Relaxed structures from a DFT study of Li on Si's site in SiC (F-43m)

They can include metastable forms and reference structures, such as a clean host or a free molecule. Learned potentials proposed many of the starting structures, and made any amorphous part.

A periodic cell (C36LiSi35, charge +1, net moment 4 μB), relaxed in HSE06 with forces of up to 0.23 eV/Å left:
72
Lattice="0 -4.3567 8.7134 8.7134 0 4.3567 -4.3567 8.7134 0" pbc="T T T"
C -1.091 3.271 1.091
C 1.23 1.225 1.225
Si 2.206 -0.022 2.199
Si -0.017 2.199 2.199
Si -2.177 4.357 2.189
Si 2.177 4.358 2.177
Si 0.002 6.525 2.178
C 1.094 -1.093 3.27
C -1.09 1.095 3.267
C 3.282 1.093 3.281
C 1.096 3.279 3.275
C -1.085 5.443 3.27
C 3.27 5.453 3.259
C 1.087 7.62 3.266
Si 0.006 0.01 4.348
Si 2.156 6.51 4.336
Si 4.363 -0.001 4.362
Si -2.178 2.182 4.356
Si 2.183 2.184 4.359
Si 6.514 2.202 4.376
Si 0.001 4.358 4.357
Si 4.345 4.365 4.359
Si -2.167 6.536 4.356
C 3.272 -1.088 5.446
C 1.092 1.092 5.439
C -1.08 3.261 5.436
C 3.271 3.27 5.449
C -3.264 5.448 5.441
C 5.449 5.438 5.449
C 5.444 1.094 5.45
C 1.08 5.437 5.451
C 3.129 7.488 5.582
Si 0.022 -2.151 6.508
Si 4.359 -2.175 6.532
Si 2.184 0.008 6.527
Si 0.006 2.176 6.534
Si 4.351 2.182 6.541
Si -2.153 4.381 6.513
Si 2.18 4.355 6.535
Si 6.516 0.025 6.557
Si 4.378 6.512 6.557
C -3.127 3.131 7.485
C 1.096 -1.085 7.619
C 5.436 -1.093 7.629
C -1.077 1.075 7.617
C 3.266 1.089 7.624
C 1.089 3.266 7.622
C 5.445 3.266 7.628
C 3.264 5.435 7.636
C -1.086 5.45 7.621
Li -0.001 -4.352 8.711
Si 2.202 -2.157 8.691
Si 6.534 -2.179 8.711
Si 0.006 -0.005 8.714
Si 4.353 0.002 8.707
Si -2.155 2.152 8.733
Si 2.174 2.174 8.709
Si -0.003 4.354 8.704
Si 4.359 4.353 8.717
C 5.431 -3.263 9.791
C 3.276 -1.077 9.808
C 7.619 -1.073 9.785
C 1.09 1.084 9.801
C 5.448 1.08 9.786
C -1.082 3.261 9.801
C 3.266 3.262 9.799
Si 4.356 -2.176 10.894
Si 6.532 0.003 10.889
Si 4.341 2.158 10.863
Si 2.155 4.335 10.867
C 7.486 -3.128 11.838
C 5.433 -1.073 11.979

A periodic cell (C36LiSi35, charge +1, net moment 4 μB), relaxed in DD-RSH-CAM with forces of up to 0.21 eV/Å left:
72
Lattice="0 -4.3567 8.7134 8.7134 0 4.3567 -4.3567 8.7134 0" pbc="T T T"
C -1.091 3.27 1.091
C 1.229 1.225 1.225
Si 2.206 -0.021 2.199
Si -0.018 2.199 2.199
Si -2.176 4.357 2.19
Si 2.177 4.359 2.177
Si 0.002 6.526 2.178
C 1.094 -1.093 3.269
C -1.089 1.095 3.267
C 3.281 1.094 3.281
C 1.096 3.279 3.274
C -1.085 5.444 3.27
C 3.27 5.452 3.259
C 1.087 7.621 3.266
Si 0.006 0.01 4.349
Si 2.156 6.51 4.336
Si 4.363 -0.001 4.361
Si -2.177 2.182 4.356
Si 2.183 2.185 4.359
Si 6.514 2.202 4.376
Si 0.002 4.358 4.357
Si 4.346 4.366 4.359
Si -2.168 6.536 4.356
C 3.272 -1.088 5.446
C 1.093 1.092 5.439
C 5.444 1.093 5.45
C -1.08 3.261 5.435
C 3.272 3.269 5.449
C -3.264 5.448 5.442
C 5.449 5.438 5.45
C 1.08 5.437 5.451
C 3.13 7.488 5.581
Si 0.022 -2.151 6.508
Si 4.358 -2.175 6.532
Si 2.183 0.008 6.527
Si 0.006 2.177 6.533
Si 4.351 2.182 6.541
Si -2.152 4.381 6.513
Si 2.18 4.355 6.535
Si 6.516 0.025 6.557
Si 4.378 6.512 6.556
C -3.127 3.132 7.485
C 1.096 -1.085 7.619
C 5.436 -1.093 7.629
C -1.077 1.075 7.616
C 3.265 1.089 7.624
C 1.09 3.266 7.622
C 5.445 3.266 7.627
C -1.086 5.45 7.622
C 3.264 5.435 7.636
Li -0.001 -4.352 8.71
Si 2.202 -2.158 8.691
Si 6.533 -2.179 8.712
Si 0.005 -0.005 8.713
Si 4.353 0.002 8.708
Si -2.156 2.152 8.733
Si 2.174 2.174 8.71
Si -0.003 4.353 8.704
Si 4.359 4.354 8.716
C 5.43 -3.263 9.791
C 3.275 -1.077 9.809
C 7.618 -1.073 9.785
C 1.089 1.084 9.8
C 5.448 1.081 9.785
C -1.083 3.261 9.801
C 3.267 3.263 9.799
Si 4.356 -2.175 10.893
Si 6.532 0.004 10.889
Si 4.341 2.158 10.864
Si 2.155 4.335 10.867
C 7.487 -3.129 11.838
C 5.433 -1.073 11.98
